{"compound": "empressite (AgTe)", "system": "biaxially strained by -2.4% in the (001) plane", "method": "PBE", "volume [Å^3/atom]": 27, "lab value": "unstrained AgTe (Pnma): volume 25.74 Å³/atom (diffraction)"}
{"compound": "tungstia (WO₃)", "space_group": "Pm3̄m, No. 221", "method": "PBEsol", "vt (polycrystal) [km s⁻¹]": 4.341, "θD from elastic constants [K]": 600.0, "lab value": "WO3 (phase not stated): Debye temperature 380 K (1 to 55 K, calorimetric, heat capacity)"}
{"compound": "BVC2", "space_group": "R3m", "method": "MACE-MPA-0 (machine-learned potential)", "ΔHf [eV/atom]": 0.3}
{"compound": "HfZrVO₆", "space_group": "P3m1, No. 156", "method": "PBE", "volume [Å^3/atom]": 10}
{"compound": "ordered TiS₀.₅Se₁.₅", "space_group": "P3m1, No. 156", "method": "GFN1-xTB (tight binding)", "remark": "doubtful: it relaxed to a cell whose proportions differ from the given one's by over 8%", "lowest ω_opt(Γ) (< 0 if imaginary) [cm-1]": -35.36}
{"compound": "Ba₂NiGe₃", "space_group": "Fddd, No. 70", "method": "PBE", "largest atomic spin magnetic moment [μ_B]": 0.000}
{"compound": "In₂GaP₂As", "space_group": "I4̄m2, No. 119", "method": "PBEsol", "ΔHf [eV/atom]": -0.2}
{"compound": "SnPtS₂Se₂", "space_group": "P3m1, No. 156", "method": "PBE+D3(BJ)", "lattice parameter a [Å]": 3.697, "c-axis length [Å]": 11.03, "density ρ [g/cm^3]": 6.816, "mean nearest-neighbour (NN) spacing [Å]": 2.542}
{"compound": "WMoS₂Se₂", "space_group": "P3m1, No. 156", "system": "biaxially strained by -0.75% in the (0001) plane", "method": "PBE+D3(BJ)", "calculated smallest valence-to-conduction band gap at the same k-point [eV]": 1.517, "lab value": "WMoS2Se2 (alloy, P63/mmc): optical gap 1.74 eV (nanostructure, UV-Vis absorbance)"}
{"compound": "WTiO₄", "space_group": "P6̄m2, No. 187", "system": "in the unit cell of WMoO₄", "method": "PBE+U", "remark": "doubtful", "D(E) averaged from about 0.2 eV below to about 0.2 eV above EF [states/eV per atom]": 0.121}
{"compound": "Hf₆V₃W₄P", "space_group": "P6₃/mmc, No. 194", "method": "PBE", "lattice parameter a [Å]": 8.251, "c-axis length [Å]": 8.790}
{"compound": "cadmium monosulfide (CdS)", "space_group": "P6̄m2, No. 187", "method": "PBE+D3(BJ)", "volume [Å^3/atom]": 21, "lab value": "CdS (F-43m): volume 24.81 Å³/atom (diffraction)"}
{"compound": "NaInS2", "space_group": "Pna21", "method": "PBE+D3", "hole effective mass (harmonic mean over directions) [m_0]": 0.764}
{"compound": "tetragonal perovskite strontium zirconium trioxide", "system": "uniaxial strain ε = -3% along [110]", "method": "r2SCAN", "calculated smallest valence-to-conduction band gap at the same k-point [eV]": 4.165}
{"compound": "LiCdF3", "space_group": "Pm-3m", "method": "PET-MAD-S 1.6 (machine-learned potential)", "polycrystalline shear modulus in the Voigt-Reuss-Hill approximation [GPa]": 19.24, "E_VRH [GPa]": 52.69, "elastic constant C11 [GPa]": 139.1, "elastic constant C12 [GPa]": 31.44, "elastic constant C44 [GPa]": 8.01, "VRH Poisson's ratio": 0.370}
{"compound": "lithium bisulfide (LiHS)", "space_group": "Pmc2₁, No. 26", "method": "PBEsol", "distance from H to its farthest first-shell neighbor [Å]": 1.359}
{"compound": "Si₅C₃", "space_group": "R3m, No. 160", "system": "under 2 GPa", "method": "PBE", "D(E) averaged from about 0.2 eV below to about 0.2 eV above EF [states/eV per atom]": 0.288}
{"compound": "LiZnAuSn", "space_group": "F-43m", "method": "PBEsol", "volume [Å^3/atom]": 17}
{"compound": "ordered Hf₀.₅Zr₀.₅O₂", "space_group": "Pc, No. 7", "method": "PBE", "lattice parameter a [Å]": 5.108, "unit-cell edge length b [Å]": 5.079, "c-axis length [Å]": 5.298, "density ρ [g/cm^3]": 8.063, "mean nearest-neighbour (NN) spacing [Å]": 2.076, "conventional unit cell angle β [degrees]": 90.25}
{"compound": "AlBP₂", "space_group": "P3̄m1, No. 164", "system": "under 8 GPa", "method": "r2SCAN", "D(E) averaged from about 0.2 eV below to about 0.2 eV above EF [states/eV per atom]": 0.265}
{"compound": "ordered Mg₀.₄Zn₀.₆O", "space_group": "R3m, No. 160", "system": "biaxially strained by -0.75% in the (112̄0) plane", "method": "rigid-ion Morse (force field)", "strain energy per atom [meV/atom]": 0.848, "average in-plane stress (tensile positive) [GPa]": -1.516}
{"compound": "GaInO₃", "space_group": "R3c, No. 161", "system": "biaxially strained by +1.5% in the (0001) plane", "method": "HSE06@PBE", "calculated energy gap [eV]": 2.8, "lab value": "unstrained GaInO3 (β-Ga2O3 type, C2/m): band gap 3.3 eV (approximate)"}
{"compound": "ZrVN₂", "space_group": "P6̄m2, No. 187", "method": "PBEsol", "D(E) averaged from about 0.2 eV below to about 0.2 eV above EF [states/eV per atom]": 0.509, "average Fermi velocity [10⁵ m/s]": 2.988}
{"compound": "SnZn₂Se₃", "space_group": "Immm, No. 71", "method": "PBE", "remark": "doubtful: it includes the strain energy of another functional's geometry", "ΔHf [eV/atom]": -0.4}